Crystal  Symmetry  System  Method  Result  experiment
YCo2  P63/mmc  -  DFT (r2SCAN)  formation energy per atom -0.08 eV atom⁻¹  -
BeMnAlO4  Imma  -  r2SCAN+U  volume per atom 8.7 A^3/atom  -
BeInAlTe4  I-4  -  HSEsol  formation energy per atom -0.49 eV atom⁻¹  -
Na3Fe5O8  P-4  -  r2SCAN+U  largest atomic magnetic moment 3.72 Bohr magnetons; J_s 0.17 T; E(lowest non-FM order) − E(FM) -198 meV per magnetic atom  -
NaPF6  R-3  -  hybrid DFT (HSE06)  volume per atom 14.3 A^3/atom  NaPF6 (Fm-3m): volume 13.79 Å³/atom (diffraction)
Na2CdIrO4  C2/m  -  DFT (r2SCAN)  largest atomic magnetic moment 0.46 Bohr magnetons; J_s 0.12 T; E(lowest non-FM order) − E(FM) 3 meV per magnetic atom  -
Lu2Si2O7  C2/m  -  DFT (r2SCAN)  density 6.24 g/cc; formation energy with respect to competing phases -28 meV atom⁻¹; atomisation energy per atom 6.93 eV atom⁻¹  density 6.23 g/cm³ (thortveitite type, monoclinic)
alpha-MoO3  Pnma  compare: structure  LDA against the same structure  relative energy ΔE_LDA with respect to the trial's reported lower-energy structure 47 meV atom⁻¹  -
V5IrBe2  P-4m2  NM calculation  DFT (r2SCAN)  formation energy per atom -0.28 eV atom⁻¹  -
Ca2CdSb2  Cmc21  -  r2SCAN+rVV10  density 4.94 g/cc; formation energy with respect to competing phases -35 meV atom⁻¹; atomisation energy per atom 3.23 eV atom⁻¹  -
CoO2  P-3m1  -  DFT (PBE)  volume per atom 12.0 A^3/atom  CoO2 (Cm): volume 10.12 Å³/atom (diffraction)
cubic SrF2  Fm-3m  -  DFT (PBE)  magnetic moment 0.00 Bohr magnetons per atom  -